Calculated properties

- Si5CGe4 (R3m, #160), +1% uniaxial strain along [1-100]: GFN1-xTB (tight binding) DOS near E_F (about ±0.2 eV) 0.050 states/eV per atom
- Hf2ZrRuN4 (Pmmm, #47), -0.8% biaxial strain in the (001) plane: r2SCAN theoretical band gap E_g 0.00 eV
- WTiSi2 (Imm2), +1% uniaxial strain along [001], other dimensions held: PBE DOS near E_F (about ±0.2 eV) 0.368 states/eV per atom, average v_F 5.119 10⁵ m/s
- Ge2SbInTe5 (P3m1): r2SCAN+rVV10+SOC (remark: doubtful: it includes the strain energy of another functional's geometry) ΔH_f -0.13 eV per atom
- Ge2Si3O10 (C2, #5), +0.5% biaxial strain in the (001) plane: PBE longest Si–X distance (X = first-shell neighbor) 1.643 angstrom
- GaTa (Cmmm, #65): PBEsol ΔH_f -0.17 eV per atom
- LaPb2TaO6 (C2/m, #12), -1.2% biaxial strain in the (001) plane: r2SCAN harmonic mean of the directional hole effective masses 0.894 mₑ, strain energy 2.395 meV per atom, mean in-plane stress (negative in compression) -2.002 GPa
- Ge2SeTe (Cm, #8), +0.75% uniaxial strain along [010]: HSE06@PBE theoretical band gap E_g 0.62 eV
- LaPd2Al3 (P6/mmm, #191): PBEsol lattice parameter a 5.464 angstrom, unit-cell edge length c 4.226 angstrom, mass per unit volume 6.577 g/cm3, average nearest-neighbor distance 2.723 angstrom [observed: a = 5.508, c = 4.227 Å (diffraction)]
- WMoO6, sheet, +1.5% uniaxial strain along a shortest lattice vector, other dimensions held: rev-vdW-DF2 (remark: doubtful) electron affinity 7.29 eV
- Ti4HfCN4 (R3m, #160), +2% uniaxial strain along [11-20], other dimensions held: PBE average nearest-neighbor distance 2.151 angstrom, shortest bond length from Hf to its first coordination sphere 2.235 angstrom, longest Hf–X distance (X = first-shell neighbor) 2.271 angstrom
- Ba2ZrTiO6 (P4/mmm, #123), at 8 GPa: PBEsol lattice parameter a 4.046 angstrom, unit-cell edge length c 8.026 angstrom, mass per unit volume 6.441 g/cm3, average nearest-neighbor distance 2.146 angstrom, shortest bond length from Ba to its first coordination sphere 2.796 angstrom, longest Ba–X distance (X = first-shell neighbor) 2.904 angstrom
- FeCr2Se4 (C2/m, #12): MACE-MPA-0 (machine-learned potential) atomic volume 19.2 Å^3/atom
- NiCu3 (R-3m), +2% biaxial strain in the (0001) plane: PBEsol atomic volume 11.3 Å^3/atom
- GdTaO4 (P2/c), +2% biaxial strain in the (001) plane: PBEsol theoretical band gap E_g 3.43 eV
- NaLiPd6 (C2/m), +1% biaxial strain in the (001) plane: PBEsol atomic volume 14.8 Å^3/atom